Calculated properties

Q: What does rev-vdW-DF2 give for Sn<sub>2</sub>OF<sub>2</sub> [C2/m, No. 12] (-1.6% biaxial strain in the (100) plane)?
A: The lattice constant a is 9.328 Å, the lattice constant b is 7.779 Å, the lattice constant c is 5.096 Å, the density is 5.284 g/cm³, the mean distance to the nearest neighbour is 2.137 Å and the shortest distance from O to its first shell of neighbours is 2.078 Å.
In the lab, Sn2OF2 (C2/m) shows a = 9.296, b = 8.076, c = 5.074 Å (diffraction structure determination, on the paper's own axes). In the lab, unstrained Sn2OF2 (C2/m) shows a density of 5.11 g/cm³ (single crystal, measured density).

Task: estimate the PBEsol result for CoMnV<sub>2</sub>O<sub>7</sub> [C2, No. 5] (-3% uniaxial strain along [010]).
Answer: lattice constant a 6.270 Å, lattice constant b 8.200 Å, lattice constant c 5.085 Å, density 4.272 g/cm³, mean distance to the nearest neighbour 1.769 Å and shortest distance from O to its first shell of neighbours 1.668 Å

Task: estimate the PBEsol result for TaNbSe5 [I4mm] (at 2 GPa).
Answer: lattice constant a 6.762 Å, lattice constant c 11.36 Å, density 4.274 g/cm³, mean distance to the nearest neighbour 2.398 Å, shortest distance from Nb to its first shell of neighbours 2.352 Å and longest distance from Nb to its first shell of neighbours 2.444 Å

Task: estimate the PBEsol result for MgCo3Ni3Sn6 [Cmm2] (-1.6% biaxial strain in the (001) plane).
Answer: lattice constant a 5.212 Å, lattice constant b 9.013 Å, lattice constant c 8.524 Å, density 9.036 g/cm³, mean distance to the nearest neighbour 2.627 Å and shortest distance from Ni to its first shell of neighbours 2.589 Å